Simulation summary

WC predicts that Ta₄VN₅ in P6̄m2 (ε_biax = -0.8% in the (0001) plane) has an average DOS within approximately ±0.2 eV of the Fermi level of 0.064 states/eV per atom.
PET-MAD-S 1.6 (machine-learned potential) predicts that ZnHfP₂ in R3m has a formation enthalpy of -0.55 eV/atom.
PET-OMat-S (machine-learned potential) predicts that B2 MnZn in Pm-3m (-1.2% biaxial strain in the (001) plane) has a V/N of 13.6 Å^3/atom. As measured, unstrained MnZn (Pm-3m) has a volume of 14.47 Å³/atom (diffraction).
rigid-ion Morse (force field) gives ordered ZnSn₀.₅Si₀.₅O₃ in R3 (remark: without LO-TO splitting) a highest phonon wavenumber at q = 0 (without LO–TO splitting) of 835 1/cm.